| compound | symmetry | system | functional | remark | result | observed |
|---|---|---|---|---|---|---|
| tetragonal BiGaHf2Pt2 | No. 115 | - | PET-OMat-S+D3(BJ) (machine-learned potential) | - | V/N 20.7 Å3/atom | - |
| trigonal Pt2Se10Sn3 | No. 164 | - | SevenNet-l3i5 (machine-learned potential) | doubtful: it includes the strain energy of another functional's geometry | heat of formation -0.35 eV per atom | - |
| cubic Fe | No. 225 | strained +1.2% in shear between [001] and [110] | LDA | - | net magnetic moment μ 0.00 Bohr magnetons per atom | unstrained Fe (phase not stated): saturation moment per atom 2.2 μB (300 K, bulk value) |
| tetragonal Al3CoCu8Ti4 | No. 123 | at 8 gigapascals | r²SCAN | - | V/N 12.7 Å3/atom | - |
| orthorhombic AlAs3Ga4Sb2 | No. 44 | - | GW (G0W0@HSE06) | - | theoretical energy gap 1.34 eV | - |
| rhombohedral AgMnS2 | No. 160 | cell parameters taken from AgMnSe2 | HSE06 | - | net magnetic moment μ 1.00 Bohr magnetons per atom | - |
| hexagonal AuCaSb | No. 186 | ε_biax = +2.4% in the (10-10) plane | PET-OMat-S (machine-learned potential) | - | V/N 26.2 Å3/atom | unstrained AuCaSb (P63/mmc): volume 23.85 Å³/atom (diffraction) |
| Mg2NiO4 | Cmmm | - | HSE06 | - | theoretical energy gap 2.92 eV | - |
| tetragonal FeGa5U | No. 123 | - | MACE-MPA-0 (machine-learned potential) | - | V/N 17.6 Å3/atom | - |
| tetragonal CdFe6Ga | No. 123 | cell parameters taken from Fe6GaIn | HSE06 | doubtful: it relaxed to a cell whose proportions differ from the given one's by over 8% | net magnetic moment μ 2.19 Bohr magnetons per atom | - |
| orthorhombic Se2Ti | No. 62 | - | LDA | - | mean density of states in a window of roughly ±0.4 eV centred on E_F 0.333 states/eV per atom | - |
| trigonal Hf3Se3Te5Zr | No. 156 | - | rev-vdW-DF2 | - | V/N 28.0 Å3/atom | - |